Formula & Symmetry & System & experiment & Functional & Remark & Bulk modulus [GPa] \\
\hline
AlGeTe$_{2}$ & R$\bar{3}$m & - & - & HSE06 hybrid DFT & - & 58 \\
Bi2ScAlO6 & R3 & - & - & MACE-MPA-0 (machine-learned potential) & - & 94 \\
NbCu$_{2}$ & Immm & - & - & PET-OMat-S (machine-learned potential) & doubtful: it relaxed to a cell whose proportions differ from the given one's by over 8% & 160 \\
KBC & P-6m2 & - & - & r2SCAN meta-GGA & - & 128 \\
Sr2NiCuP2 & P-6m2 & - & - & HISS & - & 78 \\
Nb$_{2}$Ge & P$\bar{6}$2m & - & - & DFT (PBEsol) & - & 192 \\
Ge$_{3}$C & P$\bar{6}$m2 & - & - & PET-MAD-S 1.6 (machine-learned potential) & - & 85 \\
Ag5Zn & P-6m2 & - & - & DFT (PBEsol) & - & 115 \\
ScNiSn & F$\bar{4}$3m & - & - & DFT (PBEsol) & - & 105 \\
CaBiS$_{2}$Cl & C2/m & - & - & HSE06 hybrid DFT & - & 27 \\
Ca$_{2}$BN$_{2}$H & R$\bar{3}$m & - & - & DFT (PBEsol) & - & 50 \\
NbTiMo$_{4}$ & Cmmm & - & - & SevenNet-l3i5 (machine-learned potential) & - & 211 \\
KInRuH$_{6}$ & P312 & - & - & HSE06 hybrid DFT & - & 42 \\
Nb4N3 & R-3m & - & - & DFT (PBEsol) & - & 288 \\
La$_{2}$Co$_{2}$NiPtAs$_{4}$ & C222 & - & - & MACE-MPA-0 (machine-learned potential) & - & 96 \\
ZrNiCuAl & P-3m1 & - & - & EAM (force field) & - & 106 \\
scheelite-type BaWO4 & I41/a & started as C2/c & bulk modulus 57 GPa (scheelite, powder x-ray diffraction under pressure) & DFT (PBEsol) & - & 63 \\
CdHg$_{3}$ZnTe$_{5}$ & R3m & - & - & DFT (PBEsol) & - & 43 \\
LuInS$_{2}$ & R3m & - & - & PET-OMAD-S (machine-learned potential) & - & 48 \\
ordered Hf$_{0.5}$Ti$_{0.5}$C & P4/mmm & - & - & PET-OMAD-S (machine-learned potential) & - & 248 \\
Sr$_{2}$Zr$_{3}$O$_{8}$ & C2/m & - & - & MACE-MPA-0 (machine-learned potential) & - & 98 \\
Ag$_{2}$InGaTe$_{4}$ & I$\bar{4}$2m & - & - & PET-OMat-S (machine-learned potential) & - & 38 \\
Hg$_{2}$MoWO$_{8}$ & C2 & - & - & DFT (PBEsol) & - & 72 \\
Sc$_{4}$Ru$_{3}$In & P4/mmm & - & - & PET-OMat-S (machine-learned potential) & - & 117 \\